DFT results

compound & symmetry & case & theory & remark & result & lab value \\
\hline
hexagonal AlTi$_6$SiC$_4$ & P-6m2 & +3% (0001) biaxial strain, out-of-plane dimension fixed & PBE & - & nearest-neighbor distance averaged over all atoms 2.259 angstrom; shortest center-to-vertex distance in the Al coordination polyhedron 2.955 angstrom; largest Al–ligand distance in the first coordination shell 3.170 angstrom & - \\
monoclinic Pb$_4$C$_3$Ge & Cm & - & SevenNet-0 (machine-learned potential) & - & wavenumber of the lowest-lying optical phonon at the Brillouin zone centre (negative if imaginary) 15.62 cm⁻¹ & - \\
Mn4Ni3Pd & Im-3m & - & LDA & - & volume 11.7 A^3/atom & - \\
rhombohedral Ni$_4$Ti$_3$ & R-3 & - & PBE & - & volume 13.2 A^3/atom & volume = 13.03 Å³/atom (293 K, diffraction) \\
trigonal Al$_3$Ga$_2$BN$_6$ & P3m1 & - & RPBE & doubtful: it includes the strain energy of another functional's geometry & formation energy per atom -0.86 eV atom⁻¹ & - \\
orthorhombic ordered Cd$_{0.75}$Mg$_{0.25}$S & Cmmm & at the lattice parameters of Cd$_3$MgSe$_4$ & PBEsol & - & calculated band gap 0.16 eV & - \\
Cr5Te8 & P-3m1 & at 1 GPa & LDA & - & density of electronic states g(E) within roughly 0.4 eV on either side of the Fermi level 0.463 states/eV per atom; spin polarisation in the vicinity of the Fermi level 57.88 %; largest atomic spin magnetic moment 3.233 Bohr magnetons & - \\
cubic Ag$_2$LiGe & Fm-3m & - & r²SCAN & - & density of electronic states g(E) within roughly 0.2 eV on either side of the Fermi level 0.235 states/eV per atom; average band velocity magnitude at E$_F$ 10.96 10⁵ m/s & - \\
orthorhombic Sc$_2$LuN$_3$ & Immm & +0.8% [001] uniaxial strain & PBE & - & energy relative to the unstrained structure 0.802 meV atom⁻¹; σ$_{uniaxial}$ (tensile > 0) 2.817 GPa & - \\
cubic double perovskite BiBa$_2$SbO$_6$ & - & under biaxial strain of -1.2% in the (001) plane & HSE06@PBE & - & calculated band gap 2.70 eV & - \\
HfSn2SSe5 & - & sheet, +0.75% biaxial strain in its plane & LDA & - & E$_{vac}$ − E$_{CBM}$ 5.77 eV & - \\
BiAsTa2O4S4 & - & sheet, on the lattice of BiPTa2O4S4 & PBEsol & doubtful & E$_{vac}$ − E$_{CBM}$ 4.07 eV & - \\
rhombohedral HfSiC$_2$ & R3m & - & PET-OMat-S+D3(BJ) (machine-learned potential) & - & c$_{44}$ 12.25 GPa & - \\
Hf4Si3Ge & Cmmm & - & LDA & - & density of electronic states g(E) within roughly 0.2 eV on either side of the Fermi level 0.423 states/eV per atom & - \\
monoclinic Ta$_2$N$_2$PCl & Pc & under biaxial strain of +2% in the (010) plane & PBE & - & unit-cell edge length a 6.131 angstrom; cell length b 5.276 angstrom; length of lattice vector c 5.675 angstrom; calculated density 8.444 g/cm^3; nearest-neighbor distance averaged over all atoms 2.231 angstrom; shortest center-to-vertex distance in the P coordination polyhedron 2.543 angstrom & - \\
trigonal AlGaSc$_2$N$_4$ & P3m1 & - & PET-OMAD-S+D3(BJ) (machine-learned potential) & - & c$_{44}$ 58.13 GPa; Voigt-Reuss-Hill Poisson ratio ν$_{VRH}$ 0.340; polycrystalline P-wave velocity 7.683 km s⁻¹; transverse wave speed c$_T$ in a polycrystalline solid 3.784 km s⁻¹; θ$_D$ from elastic constants 548.9 K & - \\
GaAl2 & I4/mmm & at 7.5 GPa & PBE & - & density of electronic states g(E) within roughly 0.2 eV on either side of the Fermi level 0.373 states/eV per atom & - \\
orthorhombic Mo$_2$ReTaP$_4$ & Pmm2 & under biaxial strain of -1% in the (001) plane & PBE & - & unit-cell edge length a 3.166 angstrom; cell length b 3.222 angstrom; length of lattice vector c 11.47 angstrom; calculated density 9.691 g/cm^3; nearest-neighbor distance averaged over all atoms 2.457 angstrom; shortest center-to-vertex distance in the P coordination polyhedron 2.449 angstrom & - \\
tetragonal ZnMg$_5$S$_6$ & P4/mmm & - & MACE-MPA-0 (machine-learned potential) & - & formation energy per atom -1.27 eV atom⁻¹ & - \\
cotunnite-type magnesium hydride & - & - & r²SCAN & - & total energy with respect to the Pbcn structure 92.48 meV atom⁻¹ & - \\
trigonal Ta$_2$ZrGe$_3$ & P-3m1 & - & PBEsol & - & density of electronic states g(E) within roughly 0.2 eV on either side of the Fermi level 0.535 states/eV per atom & - \\
orthorhombic MnGaSr$_2$O$_5$F & Pmmm & +1.5% shear, axes [100] and [001] & PBE & not the ground state; doubtful & density of electronic states g(E) within roughly 0.2 eV on either side of the Fermi level 0.096 states/eV per atom; spin polarisation in the vicinity of the Fermi level 71.83 % & - \\
platinum & - & - & PBE & - & c$_{44}$ 73.30 GPa; Voigt-Reuss-Hill Poisson ratio ν$_{VRH}$ 0.387; polycrystalline P-wave velocity 4.011 km s⁻¹; transverse wave speed c$_T$ in a polycrystalline solid 1.722 km s⁻¹; θ$_D$ from elastic constants 231.4 K & C44 = 76.5 GPa (single crystal, 300 K), Poisson's ratio = 0.38 (fcc, commercial purity), longitudinal speed of sound = 3.96 km/s (polycrystal, 293 K), transverse speed of sound = 1730 m/s (293 K), Debye temperature = 237 K (compiled low-temperature limit) \\
Sc$_2$Se$_2$Te & - & 2D sheet & PBEsol & - & nearest-neighbor distance averaged over all atoms 2.720 angstrom; separation of the outermost nuclei along the surface normal 6.418 angstrom; unit-cell edge length a 3.883 angstrom; mean distance d$_{avg}$ of the 6 nearest atoms from the Sc site 2.761 angstrom & - \\